First-principles data

AuCu in R-3m | PET-OMAD-S (machine-learned potential) | cell volume per atom: 14.5 A^3/atom; vs lab value: AuCu (P4/mmm): volume = 14.39 Å³/atom (diffraction)
BaPt2As in #122 | BEEF-vdW | cell volume per atom: 28.8 A^3/atom
YFI2 in #194, +3% (11-20) biaxial strain | HSE06+D3 | cell volume per atom: 30.0 A^3/atom
TaGeAs in I4mm | PBEsol | cell volume per atom: 16.0 A^3/atom
PbSnSSe in P2/m, -1.5% uniaxial strain along [100] | GAM | cell volume per atom: 29.5 A^3/atom
BaHOBr in P63mc | AM05 | cell volume per atom: 23.6 A^3/atom
Au5Al in #123 | HSE06 (remark: doubtful: it relaxed to a cell whose proportions differ from the given one's by over 8%) | cell volume per atom: 17.0 A^3/atom
BaInSiH in #156 | PET-OMAD-S (machine-learned potential) | cell volume per atom: 22.5 A^3/atom
CaCu3B2 in #191 | r²SCAN | cell volume per atom: 11.9 A^3/atom
L10 NiFe in #123, +1% (110) biaxial strain | LAK | cell volume per atom: 11.9 A^3/atom; vs lab value: unstrained NiFe (P4/mmm): volume = 11.49 Å³/atom (diffraction)
BeIn2SnAs2P2 in #5, at 3 GPa | HSE06 | cell volume per atom: 22.9 A^3/atom
PrMn2GeSi in #107 | HSE06 (remark: doubtful) | cell volume per atom: 19.5 A^3/atom
GeSi5C2 in #25, [100] axis strained uniaxially by +3.6% | LDA | cell volume per atom: 14.6 A^3/atom
Au3ZnGa2 in #123 | N12 (remark: doubtful: it relaxed to a cell whose proportions differ from the given one's by over 8%) | cell volume per atom: 16.5 A^3/atom
InAl2Te3 in C2/m | r2SCAN+D4 | cell volume per atom: 33.4 A^3/atom
TaNbF8 in #65 | LDA | cell volume per atom: 12.1 A^3/atom
CdHfN2 in #166 | MACE-MPA-0 (machine-learned potential) | cell volume per atom: 12.9 A^3/atom
In5Ge in #10 | r²SCAN | cell volume per atom: 25.2 A^3/atom
InGa2Al3As6 in #25 | GFN1-xTB (tight binding) | cell volume per atom: 23.0 A^3/atom
ZrV3C4 in Pm-3m | LDA | cell volume per atom: 9.6 A^3/atom
In2SbTe in P4/mmm | LDA | cell volume per atom: 27.2 A^3/atom
ScInAlN3 in #164 | r2SCAN+SOC | cell volume per atom: 10.7 A^3/atom
YRh2B2C in #139 | PET-OMat-S (machine-learned potential) | cell volume per atom: 12.4 A^3/atom
AgInSn2 in #123 | AM05 | cell volume per atom: 23.5 A^3/atom